Simulation summary

NiSe, sheet, +2% biaxial strain in its plane | PBE | work function φ 4.68 eV
iron dioxide [Fd-3m, #227] | vdW-DF2 | N(E) within ~0.4 eV of E_F 0.699 states/eV per atom | spin polarization near the Fermi level -99.56 % | max. atomic spin moment m_s 1.817 μ_B
AlAuTe2 [R-3m, #166] | PW91 | N(E) within ~0.2 eV of E_F 0.457 states/eV per atom | average band velocity magnitude at E_F 7.168 10⁵ m/s
zirconium silicate [F-43m, #216] | PBE | electron effective mass m* 0.66 m0
ordered BaZr0.5Ti0.5O3 [P4/mmm, #123], +2% [001] uniaxial strain | r2SCAN | mean atomic volume 14.0 Å^3/atom
WC-type tantalum nitride | optB86b-vdW | ΔE_f -1.37 eV per atom; vs lab value: TaN (phase not stated): formation enthalpy = -58.2 kcal/mol (298 K)
Sc2InAlGaN5 [Cm], +1.5% biaxial strain in the (001) plane | SevenNet-0 (machine-learned potential) | energy difference ΔE with respect to the unstrained lattice 5.109 meV/atom | average of the two in-plane principal stresses (tension taken as positive) 4.804 GPa
TiMo [Cmmm], -2.4% uniaxial strain along [010] | optB88-vdW (remark: without LO-TO splitting) | maximum zone-center phonon frequency (no LO-TO splitting) 230 cm⁻¹
titanium dioxide [P4_2/nmc, #137], at a pressure of 16 GPa | rigid-ion Morse (force field) (remark: doubtful: it relaxed to a cell whose proportions differ from the given one's by over 8%) | mean atomic volume 10.3 Å^3/atom; vs lab value: TiO2 (P42/mnm) at ambient pressure: volume = 10.39 Å³/atom (300 K, diffraction)
ordered CdTe0.5S0.5 [P4/mmm, #123] | MS2 | calculated band gap 0.00 eV
antimony telluride [R-3m, #166], at a pressure of 6 GPa | PBE+D3(BJ) | mean atomic volume 28.3 Å^3/atom; vs lab value: Sb2Te3 (R-3m) at ambient pressure: volume = 31.24 Å³/atom (diffraction)
ordered Hf0.5Ti1.5N [Amm2, #38], +1% [010] uniaxial strain | PBEsol | first-shell N bond distance (max.) 2.188 Å | ⟨ε_⊥⟩ -0.184 %
VW3S6Se2 [Imm2, #44] | PBE+D3(BJ) | mean atomic volume 17.7 Å^3/atom
titanium orthosilicate [P321, #150] | LDA | lowest optical-branch frequency at the BZ center (negative for an imaginary mode) -35.29 cm⁻¹
VNbTi2N4 [C2/m, #12], under biaxial strain of +1.6% in the (100) plane | PBE | calculated band gap 0.00 eV
Ga7AlP2As6 [R3], -1.2% biaxial strain in the (0001) plane | GFN1-xTB (tight binding) | mean atomic volume 21.1 Å^3/atom